Computed values

As measured, PbSb2O6 (P-31m) at ambient pressure has a = 5.295, c = 5.372 Å (diffraction). DFT-r2SCAN predicts that rosiaite-type lead metaantimonate (external pressure of 5 GPa) has a lattice parameter a of 5.286 angstrom, a c-axis lattice parameter of 5.217 angstrom, a ρ_calc of 7.191 g/cc, a mean nearest-neighbour distance of 2.045 angstrom, a d_min(Pb–first shell) of 2.511 angstrom and a maximum first-shell bond length around lead of 2.511 angstrom. DFT-PBEsol predicts that Hf3Ti5Zn2 [Amm2] has a lattice parameter a of 4.141 angstrom, a lattice parameter b of 4.159 angstrom, a c-axis lattice parameter of 20.28 angstrom, a ρ_calc of 8.609 g/cc and a mean nearest-neighbour distance of 2.861 angstrom. DFT-r2SCAN gives CoGaAl2 [No. 63] a lattice parameter a of 3.028 angstrom, a lattice parameter b of 9.174 angstrom, a c-axis lattice parameter of 7.949 angstrom, a ρ_calc of 5.493 g/cc, a mean nearest-neighbour distance of 2.437 angstrom and a d_min(Al–first shell) of 2.421 angstrom. DFT-r2SCAN predicts that Rh3Pt4 [No. 71] (external pressure of 2 GPa) has a lattice parameter a of 2.742 angstrom, a lattice parameter b of 3.868 angstrom, a c-axis lattice parameter of 19.21 angstrom, a ρ_calc of 17.75 g/cc, a mean nearest-neighbour distance of 2.726 angstrom and a d_min(Rh–first shell) of 2.719 angstrom.